DFT results

TiMn₈Ir₅ (No. 65) / r2SCAN / cell volume per atom: 13.9 Å³/atom
CsS (No. 8) / r2SCAN / cell volume per atom: 44.9 Å³/atom [observed: CsS (Immm): volume = 43.97 Å³/atom (diffraction)]
La2CuP2O (C2/m) / r2SCAN+rVV10 / cell volume per atom: 19.9 Å³/atom
MnCoGe₂ (No. 191) / r2SCAN / cell volume per atom: 14.3 Å³/atom
La₂ZnNiS₆ (No. 1) / r2SCAN+rVV10 / cell volume per atom: 20.9 Å³/atom
CoCrF₇ (No. 12) / HSE06+D3 / cell volume per atom: 12.6 Å³/atom
FeIr3 (Pm-3m) / r2SCAN / cell volume per atom: 13.8 Å³/atom
Au₂RuMoO₆ (No. 2) / r2SCAN+U / cell volume per atom: 12.9 Å³/atom
Sr₃Ti₄Si₁₆N₂₈ (No. 215) / r2SCAN / cell volume per atom: 10.8 Å³/atom
cubic Cu₂O(SeO₃) / r2SCAN+rVV10 / cell volume per atom: 12.4 Å³/atom
CaIn₂TiO₆ (No. 7) / r2SCAN / cell volume per atom: 12.1 Å³/atom
GaCrMoTe4 (P3) / r2SCAN+rVV10 / cell volume per atom: 27.0 Å³/atom
SiTeO₅ (No. 62) / r2SCAN+rVV10 / cell volume per atom: 11.5 Å³/atom
Sr2ZnGeS5 (P4/nmm) / r2SCAN / cell volume per atom: 25.9 Å³/atom
Ga5P3Se2S (Pmm2) / r2SCAN / cell volume per atom: 22.0 Å³/atom
Ir₂SiO₇ (No. 3) / r2SCAN+rVV10 / cell volume per atom: 11.8 Å³/atom